Computed values

[r2SCAN+rVV10] SrAgAs in P63/mmc: average volume per atom = 24 Å^3/atom [expt.: volume 24.55 Å³/atom (diffraction)]
[DFT-HSE06] gallium antimonate in Cmmm, no. 65: magnetic moment = 0.0 μB per atom
[DD-r2SCANH with spin-orbit coupling] ordered Cs0.75Rb0.25O in Pmm2, no. 25: smallest vertical gap relative to the band gap Eg, both from DD-r2SCANH = 0.07 eV
[DFT-r2SCAN] Ca2AuPb in P4/mmm, no. 123: phonon-limited electrical resistivity at 300 K in the lowest-resistivity direction = 13.61 μΩ cm, ratio of the largest to the smallest principal resistivity = 2.49, ρph(77 K) from Ziman's formula with r2SCAN = 3.90 μΩ cm, temperature coefficient of the phonon-limited resistivity at 300 K in r2SCAN = 0.34 % per K, τ_Drude (300 K, r2SCAN) = 8.3 fs, plasma energy ħω_p (r2SCAN) = 5.88 eV
[a learned potential, Reuss's bound at 300 K, on a structure that the potential relaxed and DFT didn't] Nd2Ni3As4 in C222, no. 21: bulk modulus in the Reuss approximation at 300 K computed with a machine-learned force field = 108.9 GPa
[DFT-r2SCAN] RbTiF5 in C2/m, no. 12: average volume per atom = 16 Å^3/atom
[a learned potential, at 300 K with vibrations, on a structure that the potential relaxed and DFT didn't] Sc2NbSn2B4 in P-6m2: MLIP atomic volume at 300 K with phonon contributions = 13.94 Å^3/atom
[linear response in PBEsol] fluorite-type LuH2 in Fm-3m: electron-phonon coupling constant λ = 0.26